* tetragonal Ta2HfW5 (space group P-4m2, No. 115): DFT (PBEsol) (remark: without LO-TO splitting) highest Γ-point phonon frequency 201 cm⁻¹
* CdHgO2 (space group I-42d): MACE-MPA-0 (machine-learned potential) (remark: without LO-TO splitting) highest Γ-point phonon frequency 423 cm⁻¹
* MgHg3ZnTe5 (space group R3m), at 3 GPa: DFT (r2SCAN) (remark: without LO-TO splitting) highest Γ-point phonon frequency 290 cm⁻¹
* monoclinic Cd2HgSeTe2 (space group Cm, No. 8): DFT (r2SCAN) (remark: without LO-TO splitting) highest Γ-point phonon frequency 173 cm⁻¹
* Ga2Se2Te (space group I41md), -3% uniaxial strain along [001]: DFT (PBEsol) (remark: without LO-TO splitting) highest Γ-point phonon frequency 284 cm⁻¹
* Ag2ZnSnSTe3 (space group Cm): PET-OMat-S (machine-learned potential) (remark: without LO-TO splitting) highest Γ-point phonon frequency 264 cm⁻¹
* trigonal ScLaPt2Al2 (space group P-3m1, No. 164), at 12 GPa: DFT (PBEsol) (remark: without LO-TO splitting) highest Γ-point phonon frequency 366 cm⁻¹
* tetragonal Rb2PdF5 (space group P4/mmm, No. 123), at 5 GPa: hybrid DFT (HSE06) (remark: without LO-TO splitting) highest Γ-point phonon frequency 566 cm⁻¹
* B2 RuAl, +3% shear deformation between [001] and [110]: DFT (r2SCAN) (remark: without LO-TO splitting) highest Γ-point phonon frequency 344 cm⁻¹
* tetragonal InGaAlBSb4 (space group I-4, No. 82): DFT (PBEsol) (remark: without LO-TO splitting) highest Γ-point phonon frequency 508 cm⁻¹
* tetragonal SrPd2SiP (space group I4mm, No. 107): DFT (r2SCAN) (remark: without LO-TO splitting) highest Γ-point phonon frequency 351 cm⁻¹
* orthorhombic SrCaCdAsSb (space group Cmc2_1, No. 36): hybrid DFT (HSE06) (remark: without LO-TO splitting) highest Γ-point phonon frequency 216 cm⁻¹
* cubic AlAs, uniaxial strain ∥ [110]: -3%: DFT (PBEsol) (remark: without LO-TO splitting) highest Γ-point phonon frequency 361 cm⁻¹ [observed: unstrained AlAs (zinc blende, F-43m): highest zone-centre phonon 363 cm⁻¹ (Raman)]
* orthorhombic TiFeO3 (space group Amm2, No. 38): SevenNet-0 (machine-learned potential) (remark: without LO-TO splitting) highest Γ-point phonon frequency 552 cm⁻¹ [observed: TiFeO3 (ilmenite, R-3): highest zone-centre phonon 681.7 cm⁻¹ (300 K, Raman spectroscopy)]
* monoclinic ZnCdSn2P2As2 (space group C2, No. 5): DFT (PBEsol) (remark: without LO-TO splitting) highest Γ-point phonon frequency 322 cm⁻¹
* tetragonal Nb2MoZn (space group P4/mmm, No. 123): PET-OMat-S (machine-learned potential) (remark: without LO-TO splitting) highest Γ-point phonon frequency 238 cm⁻¹
* rhombohedral GaBP2 (space group R3m, No. 160), biaxially strained by +3% in the (0001) plane: DFT (PBEsol) (remark: without LO-TO splitting) highest Γ-point phonon frequency 719 cm⁻¹
* GaBr2I (space group C2/m), at 2 GPa: r2SCAN+D3(BJ) (remark: without LO-TO splitting) highest Γ-point phonon frequency 319 cm⁻¹
* CaLaRu2Sn2 (space group P4mm), +1.5% biaxial strain in the (001) plane: hybrid DFT (HSE06) (remark: without LO-TO splitting) highest Γ-point phonon frequency 211 cm⁻¹
* tetragonal CuAgHgSnS4 (space group I-4, No. 82): DFT (PBEsol) (remark: without LO-TO splitting) highest Γ-point phonon frequency 329 cm⁻¹
* AuNi5Sn2 (space group I4/mmm): SevenNet-l3i5 (machine-learned potential) (remark: without LO-TO splitting) highest Γ-point phonon frequency 229 cm⁻¹
* orthorhombic CaHN (space group Pnma, No. 62): DFT (r2SCAN) (remark: without LO-TO splitting) highest Γ-point phonon frequency 3357 cm⁻¹
* trigonal Ca2YS3 (space group P-3m1, No. 164), uniaxial strain ∥ [0001]: -3%: PET-OMat-S (machine-learned potential) (remark: without LO-TO splitting) highest Γ-point phonon frequency 298 cm⁻¹
* rhombohedral SrNiCuGa (space group R3m, No. 160): hybrid DFT (HSE06) (remark: without LO-TO splitting) highest Γ-point phonon frequency 226 cm⁻¹